Calculated properties

Q: What does DFT-PBEsol give for WNi2 [#191]?
A: The lowest optical phonon at the zone centre (negative if imaginary) is 106.8 cm⁻¹.

Task: estimate the DFT-r2SCAN result for HfGeO4 [#47].
Answer: electron effective mass 0.30 electron masses

Q: What does Stillinger-Weber (force field) give for CdZn2SeTe2 [#3] (+2.4% [010] uniaxial strain) (remark: doubtful: it relaxed to a cell whose proportions differ from the given one's by over 8%; without LO-TO splitting)?
A: The highest zone-center phonon is 266 cm⁻¹.

Q: What does DFT (LDA) give for HP1-SiS2 [P21/c]?
A: The lowest optical phonon at the zone centre (negative if imaginary) is 79.45 cm⁻¹.

Task: estimate the MS-PBEl result for LaTaAs [P4/nmm] (remark: doubtful).
Answer: density of states within about 0.2 eV of the Fermi level 0.808 states/eV per atom

Task: estimate the PBEsol+SOC result for CaOsRuO6 [#149] (with the lattice vectors of SrOsRuO6) (remark: doubtful: the gap is so narrow that the bands may be crossed or inverted).
Answer: calculated smallest direct gap 0.091 eV

Q: What does PET-MAD-S 1.6 (machine-learned potential) give for Rb2ZnF6 [Fm-3m]?
A: The lowest optical phonon at the zone centre (negative if imaginary) is 86.65 cm⁻¹.

Q: What does DFT-r2SCAN give for AgZn2Ga [R3m] (+3.38% shear strain between [1-100] and [11-20])?
A: The density of states within about 0.2 eV of the Fermi level is 0.263 states/eV per atom, the mean Fermi velocity is 10.35 10⁵ m/s, the energy relative to the unstrained cell is 0.996 meV/atom and the shear stress is 0.586 GPa.

Q: What does PET-OMAD-S (machine-learned potential) give for Ga5PBi2Sb2 [R3m]?
A: The shear modulus (Hill average) is 23.59 GPa, the Young's modulus (Hill average) is 60.85 GPa, the elastic constant C11 is 82.55 GPa, the elastic constant C12 is 32.66 GPa, the elastic constant C13 is 27.07 GPa and the elastic constant C33 is 95.82 GPa.

Q: What does GFN1-xTB (tight binding) give for ordered Al0.6Ga0.4P0.2As0.8 [#44]?
A: The shear modulus (Hill average) is 30.72 GPa, the Young's modulus (Hill average) is 79.46 GPa, the Poisson's ratio (Hill average) is 0.293, the Vickers hardness (empirical estimate) is 4.638 GPa, the longitudinal speed of sound in a polycrystal is 5.065 km/s and the transverse speed of sound in a polycrystal is 2.739 km/s.

Q: What does DFT-r2SCAN give for Ga3BP4 [#160] (-1% [0001] uniaxial strain)?
A: The lattice constant a is 3.713 Å, the lattice constant c is 36.18 Å, the density is 3.966 g/cm³, the mean distance to the nearest neighbour is 2.205 Å, the shortest distance from Ga to its first shell of neighbours is 2.302 Å and the longest distance from Ga to its first shell of neighbours is 2.336 Å.

Q: What does DFT-r2SCAN give for LiInS2 [#160]?
A: The volume is 23 Å³ per atom.
As measured, LiInS2 (Pna21) has a volume of 22.43 Å³/atom (diffraction).